Computed values

Within DFT-PBEsol, tellurium replacing sulfur in wurtzite CdS (1 in 24) is found to have a lattice constant a of 4.142 Å, a lattice parameter c of 6.743 Å, an average distance from the impurity site to the 4 nearest atoms of 2.755 Å and a volumetric strain based on volume per atom of 1.365 %.
In2AlGaP3As (Cm) was studied in vdW-DF-cx (remark: doubtful: it includes the strain energy of another functional's geometry), where its ΔH_f equals -0.30 eV atom⁻¹.
A sheet of trigonal MoSeTe (P-3m1, No. 164) (2 layers) was studied in DFT-PBE, where its EA equals 3.51 eV.
Within DFT-PBEsol, trigonal Zn9Hg9PS17 (P31m, No. 157) is found to have a theoretical occupied-unoccupied gap of 0.000 eV.
A neutral Si interstitial in SiSn (P3m1) (24-atom cell, Si-rich) was studied in SCAN (remark: doubtful: it includes the strain energy of another functional's geometry), where its defect formation enthalpy ΔH_f equals 3.74 eV.
Within DFT-PBEsol, a neutral titanium monovacancy in tetragonal HfTiCN (P4/mmm, No. 123) (32-atom cell, from the pure elements) is found to have a defect formation enthalpy ΔH_f of 4.85 eV.
A sheet of InTe (indium telluride) was studied in DFT-PBEsol, where its EA equals 3.81 eV.
A sheet of rhombohedral Cu2ReBr6 (copper rhenium bromide) (R-3, No. 148) (2 layers) was studied in rev-vdW-DF2, where its mean distance to the closest neighbouring atom equals 2.391 Å, its thickness excluding van der Waals radii equals 9.131 Å and its mean interlayer distance equals 6.105 Å.
Within DFT (r2SCAN), hexagonal TaSe2 (tantalum selenide) (P6_3/mmc, No. 194) (remark: doubtful: it includes the strain energy of another functional's geometry) is found to have a ΔH_f of -0.91 eV atom⁻¹.
The (111) surface of Ni3Si (Pm-3m) (6.1 Å film) was studied in DFT (LDA), where its density of states N(E) averaged over approximately E_F ± 0.2 eV equals 1.036 states/eV per atom.
A (111) film of Fe (about 8 Å thick, with Mn for the outermost Fe) was studied in DFT-PBEsol (remark: doubtful), where its mean distance to the closest neighbouring atom equals 2.320 Å, its thickness excluding van der Waals radii equals 5.800 Å and its nearest-neighbour separation between a substitutional atom and the host film equals 2.320 Å.
Within DFT-PBEsol, ScInGaAlN4 (P2/m) is found to have a volume of 10.4 Å^3/atom.
B substituting for N (next to 5 Hf and 1 V) in Hf3VN4 (Cmmm) (1 in 16) was studied in DFT-PBEsol, where its lattice constant a equals 6.246 Å, its lattice parameter b equals 8.861 Å, its lattice parameter c equals 3.157 Å, its average distance from the impurity site to the 6 nearest atoms equals 2.219 Å and its volumetric strain based on volume per atom equals 1.081 %.
Oxygen replacing sulfur in orthorhombic ZrSiS (Cmme, No. 67) (under +1.6% of biaxial strain in the (110) plane, 1 in 8) was studied in DFT-PBEsol, where its lattice constant a equals 4.881 Å, its lattice parameter b equals 5.050 Å, its lattice parameter c equals 8.170 Å, its average distance from the impurity site to the 5 nearest atoms equals 2.566 Å and its volumetric strain based on volume per atom equals -1.309 %.
Within SevenNet-0 (machine-learned potential), the (001) surface of SnS2 (Fd-3m) (5.3 Å film) is found to have a surface energy σ of 0.26 J/m2.
Within DFT-PBE, the (11-20) surface of HfTaN2 (P-6m2) (6.0 Å film) is found to have a density of states N(E) averaged over approximately E_F ± 0.2 eV of 0.412 states/eV per atom.
Within DFT-PBEsol, Pt(001) (11.7 Å film) is found to have a density of states N(E) averaged over approximately E_F ± 0.2 eV of 1.806 states/eV per atom.
Within DFT (r2SCAN), the (100) facet of tetragonal MgSc2Ga2 intermetallic (P4/mbm, No. 127) (10.9 Å film) is found to have a vacuum work function of 3.61 eV.
Within DFT-PBE, the (010) facet of orthorhombic WRuO4 (tungsten ruthenium oxide) (Cmmm, No. 65) (13.7 Å film) is found to have a density of states N(E) averaged over approximately E_F ± 0.2 eV of 0.446 states/eV per atom.
Within DFT-PBEsol, orthorhombic NbPSe(100) (Immm, No. 71) (5.1 Å film) is found to have a density of states N(E) averaged over approximately E_F ± 0.2 eV of 0.681 states/eV per atom.
Fluorine replacing oxygen (site 1 of 2) in rhombohedral NaLiNb2O6 (sodium lithium niobium oxide) (R3, No. 146) (1 in 24) was studied in PBEsol0, where its theoretical maximum gap around the Fermi energy equals 4.492 eV, its theoretical occupied-unoccupied gap equals 1.522 eV, its total spin magnetic moment of the cell equals 1 μB and its largest local magnetic moment (spin contribution) equals 0.204 μB.
Within DFT-PBEsol, the (001) surface of Pt2Mo-type VNi2 (Immm) (11.3 Å film) is found to have a density of states N(E) averaged over approximately E_F ± 0.2 eV of 1.208 states/eV per atom.
Within DFT (r2SCAN), the (001) surface of CoPdSi2 (P21) (4.6 Å film) (remark: doubtful: it includes the strain energy of another functional's geometry) is found to have a surface energy σ of 1.00 J/m2.
Within DFT-PBEsol, the (010) facet of monoclinic Zr3MoC4 (zirconium molybdenum carbide) (C2/m, No. 12) (6.5 Å film) is found to have a surface energy σ of 3.06 J/m2.
Within vdW-DF-C09, titanium replacing zirconium in hexagonal ordered Hf0.5Zr0.5N (P-6m2, No. 187) (1 in 9) (remark: doubtful: it includes the strain energy of another functional's geometry) is found to have a substitution energy E_sub of 0.46 eV.
Within PET-OMAD-S (machine-learned potential), rhombohedral ZnSiSb2(11-20) (R3m, No. 160) (10.7 Å film) is found to have a surface energy σ of 0.50 J/m2.
Measurements on Ga2O3 (C2/m) find a formation enthalpy of -1083.3 kJ/mol (298 K). Within SevenNet-l3i5 (machine-learned potential), delta-Ga2O3 is found to have a ΔH_f of -1.82 eV atom⁻¹.
As measured, bulk AlH3 (R-3c) has an optical gap of 3.72 eV (powder, UV-vis diffuse reflectance absorption edge). alpha-AlH3(11-20) (4.4 Å film) was studied in DFT-PBEsol, where its theoretical electronic band gap equals 2.88 eV.
Within hybrid DFT (HSE06), a sheet of Sb3AsN4 (remark: doubtful: it includes the strain energy of another functional's geometry) is found to have a mixing enthalpy ΔH_mix with respect to AsN and SbN in the same 2D structure of 9.037 meV per atom.
Within WC, a neutral O vacancy (site 4 of 4) in SiGe3O8 (C2) (24-atom cell, from the pure elements) (remark: doubtful: it includes the strain energy of another functional's geometry) is found to have a defect formation enthalpy ΔH_f of 3.82 eV.
Within DFT (LDA), In3AlN4 (Cm) is found to have a volume of 13.8 Å^3/atom.
The (001) facet of orthorhombic RhGe (rhodium germanide) (Pnma, No. 62) (16.1 Å film) was studied in DFT-PBEsol, where its surface energy σ equals 1.81 J/m2.